| compound | space group | system | functional | remark | result | experiment |
|---|---|---|---|---|---|---|
| wurtzite InN | P63mc | - | revPBE+D3(BJ) | - | computed VBM–CBM gap 0.00 eV | band gap = 0.7 eV (wurtzite, 298 K, approximate) |
| ScTaO$_4$ | P2$_1$/c, #14 | - | PBE | - | shortest Sc–neighbor distance in the first coordination shell 2.063 Å; longest Sc–neighbour distance in the first coordination sphere 2.244 Å | - |
| Ga$_2$NAs | P3m1, #156 | under 2 GPa | r2SCAN | - | density of states within about 0.4 eV of the Fermi energy 0.264 states/eV per atom | - |
| η-Cu2In | P63/mmc | at 6 GPa | MS2 | - | cell volume per atom 13.9 A^3/atom | - |
| YScAlN3 | Imm2 | -3% biaxial strain in the (010) plane | B3LYP | - | computed minimum direct band gap 2.876 eV | - |
| Ba2TiSnO6 | P4/mmm | - | PBE | doubtful: it includes the strain energy of another functional's geometry | ΔE$_f$ -2.56 eV atom⁻¹ | - |
| YAlO$_3$ | R32, #155 | ε$_{biax}$ = +2% in the (0001) plane, all other strains zero | r2SCAN | - | ΔE vs. the undeformed cell 12.78 meV/atom; average in-plane stress (tensile positive) 9.064 GPa | - |
| MnZnPCl | - | free-standing 2D crystal | HSE03 | not the ground state | computed VBM–CBM gap 0.96 eV | - |
| bcc Fe | Im-3m, #229 | - | PBE | - | Debye temperature from elastic constants 485.4 K | Debye temperature = 470 K (compiled low-temperature limit) |
| Pt$_4$GeSi$_3$ | Cmc2$_1$, #36 | biaxial ε$_∥$ = -1%, (001) plane | PBEsol | - | density of states within about 0.4 eV of the Fermi energy 0.248 states/eV per atom; ΔE vs. the undeformed cell 2.725 meV/atom; average in-plane stress (tensile positive) -2.740 GPa | - |
| AlBNSb | Pmm2, #25 | - | PBE | - | frequency of the lowest Γ-point optical mode (negative values denote imaginary frequencies) 117.9 cm-1 | - |
| Ga3PAs2 | Cm | Cm order with 50% unlike pairs | PBE0@PBE | - | computed VBM–CBM gap 2.33 eV | - |
| Al4P3As | Amm2 | - | r²SCAN+rVV10 | - | ΔE$_f$ -0.69 eV atom⁻¹ | - |
| Re4Se5S3 | Cm | - | r²SCAN+D3(BJ) | - | ΔE$_f$ -0.33 eV atom⁻¹ | - |
| KVH$_3$ | Pm-3m, #221 | - | LDA (VWN) | - | highest spin moment of any atom 2.545 μ_B | - |
| ordered In<sub>0.5</sub>Ga<sub>0.5</sub>AlO<sub>3</sub> | R3 | -2% biaxial strain in the (10-10) plane | PBE | - | c-axis length 13.31 Å; density ρ 5.622 g/cm3; mean nearest-neighbour (NN) spacing 1.919 Å; shortest O–neighbor distance in the first coordination shell 1.870 Å; longest O–neighbour distance in the first coordination sphere 2.326 Å; out-of-plane strain ε$_⊥$ for the (10-10) orientation 1.588 % | - |
| alpha-AlF3 | R-3c | - | HSE06 | - | computed VBM–CBM gap 9.94 eV | band gap = 11.0 eV (approximate value) |
| Li$_4$GaBSb$_2$ | R-3m, #166 | under 6 GPa | PBE | - | density of states within about 0.4 eV of the Fermi energy 0.235 states/eV per atom | - |
| Mg$_2$Cd$_3$SeTe$_4$ | R3m, #160 | - | PBE | - | ΔE$_f$ -0.66 eV atom⁻¹ | - |
| HfZrTi$_2$Ge$_4$Si$_4$ | C222, #21 | uniaxially strained by -0.75% along [010] | r2SCAN | - | cell volume per atom 16.0 A^3/atom | - |
| cubic perovskite CsCaBr3 | Pm-3m | at 6 GPa | CHGNet 0.3.0 (machine-learned potential) | - | cell volume per atom 31.9 A^3/atom | - |
| GeSe | - | free-standing 2D crystal | PBEsol | without LO-TO splitting | highest-frequency Γ mode without LO–TO splitting 236 cm-1 | - |
| Ir$_7$Pt | Cmmm, #65 | biaxial ε$_∥$ = +1.2%, (010) plane | GFN1-xTB (tight binding) | - | cell volume per atom 15.8 A^3/atom | - |
| SeS$_2$ | C2, #5 | biaxial ε$_∥$ = +1%, (010) plane | GW (G0W0 from PBE) | - | computed VBM–CBM gap 2.03 eV | - |